Compound & Symmetry & Case & Functional & Remark & Result & expt. \\
\hline
NbW3S4Te4 & Pm & - & PBEsol+DMFT & - & calculated band gap 0.00 eV & - \\
SrAu2BiF8 & P-1 & - & r2SCAN meta-GGA & - & density 7.215 g/cm³; mean distance to the nearest neighbour 2.204 Å; lattice constant a 4.233 Å; lattice constant b 5.863 Å; lattice constant c 7.921 Å; mean distance from the Au site to its 4 nearest neighbours 2.285 Å & - \\
Ni2Pd2Sn3 & Amm2 & - & DFT-LDA & - & volume 17.0 Å³ per atom & - \\
Mn5Fe2Co3 & P4/mmm & -2% biaxial strain in the (100) plane & PBEsol+DMFT & - & largest lasting moment of a d shell in the paramagnet 2.983 μB; largest instantaneous moment of a d shell 3.282 μB & - \\
HfZrNi2Ge2 & Pmn2_1 & - & SevenNet-0 (machine-learned potential) & - & volume 15.6 Å³ per atom & - \\
Eu4MgIn3 & R-3m & at the lattice parameters of Ca4MgIn3 & HSE06 hybrid DFT & - & net moment 3.55 μB per atom & - \\
tetragonal perovskite KNbO3 & - & +1.8% shear, axes [110] and [001] & WC & doubtful: the cells may differ in a second way, such as a distortion that only some of them made, so their differences needn't come from the stated change & mean electron mass 0.52 electron masses & - \\
ZrI2 & P-3m1 & - & rev-vdW-DF2 & - & density of states within about 0.2 eV of the Fermi level 0.571 states/eV per atom; mean Fermi velocity 3.170 10⁵ m/s; energy relative to the R3m structure 110.2 meV/atom & - \\
Ag7Ge & Fm-3m & - & PET-OMAD-S (machine-learned potential) & - & shear modulus (Hill average) 28.54 GPa; Young's modulus (Hill average) 78.81 GPa; elastic constant C11 131.9 GPa; elastic constant C12 98.95 GPa; elastic constant C44 41.25 GPa; Poisson's ratio (Hill average) 0.381 & - \\
CaVS3 & Pnma & - & DFT (PBEsol) & - & density of states within about 0.4 eV of the Fermi level 0.539 states/eV per atom; spin polarisation near the Fermi level 71.37 %; largest spin moment on one atom 0.924 μB & - \\
Na2ZnBr4 & Cmmm & +2% biaxial strain in the (001) plane, other dimensions held & DFT (PBEsol) & - & energy relative to the unstrained cell 1.821 meV/atom; mean in-plane stress, positive in tension 0.660 GPa & - \\
Cs2SnF6 & Fm-3m & - & DFT (PBEsol) & - & energy of formation -2.77 eV per atom & - \\
CO2 & P4_2/mnm & - & HSE12 & doubtful & hole mass (harmonic mean over directions) 2.933 m_e & - \\
Sn2S3Se & P1 & - & TM & doubtful: it includes the strain energy of another functional's geometry & energy relative to the P-1 order 1.549 meV/atom & - \\
Cs2SiF6 & Fm-3m & - & r2SCAN meta-GGA & - & mean electron mass 0.52 electron masses & - \\
TaNbW2Co8 & P3m1 & under uniaxial strain of -3% in the [1-100] direction & r2SCAN meta-GGA & - & volume 11.9 Å³ per atom & - \\
Rb2NaLaF6 & I4/m & - & DFT-LDA & - & calculated band gap 6.07 eV & - \\
Pd3WSSe4 & P3m1 & - & HSE12s & - & calculated band gap 0.00 eV & - \\
CdMnS2 & Cm & +1% biaxial strain in the (100) plane & SCAN & - & calculated band gap 1.81 eV & unstrained Mn0.5Cd0.5S (alloy): optical gap 2.24 eV (powder, direct-gap plot, (αhν)^2, diffuse reflectance Tauc plot) \\
Mg8TiSi3O16 & Pm & - & r2SCAN meta-GGA & - & hole mass (harmonic mean over directions) 2.126 m_e & - \\
PbV2O6 & Pmma & - & HSE06 hybrid DFT & - & calculated band gap 0.99 eV & PbV2O6 (Pnma): band gap 2.6 eV \\
MgFeSn & P4/nmm & spins up-down-up-down & DFT (PBEsol) & - & net moment 0.00 μB per atom & - \\
SrCoCdGa2 & P4/mmm & - & r2SCAN meta-GGA & - & volume 21.2 Å³ per atom & - \\
Pd3Al & I4/mmm & - & PET-MAD-S 1.6 (machine-learned potential) & - & shear modulus (Hill average) 53.89 GPa; Young's modulus (Hill average) 145.0 GPa; energy relative to the Pm-3m structure -1.51 meV/atom; Poisson's ratio (Hill average) 0.345; longitudinal speed of sound in a polycrystal 4.799 km/s; transverse speed of sound in a polycrystal 2.334 km/s & - \\